Crystal	Symmetry	Functional	Cell volume per atom [A^3/atom]	experiment
orthorhombic Cu₇S₄	#62	r2SCAN+rVV10	15.0	volume = 15.48 Å³/atom (diffraction)
orthorhombic Pb₅Bi₂S₈	#63	r2SCAN+rVV10	26.1	-
monoclinic Ba₂Mg₃H₁₀	#12	r²SCAN	12.7	-
scheelite calcium tungstate	-	r²SCAN	13.0	volume = 13.03 Å³/atom (diffraction)
tetragonal ThNiSi	#109	r²SCAN	19.4	-
triclinic BaV₈O₁₆	#2	r2SCAN+U	11.7	-
half-Heusler YNiBi	F-43m	r²SCAN	22.4	-
tetragonal Fe₄Ni₅	#139	r²SCAN	11.1	-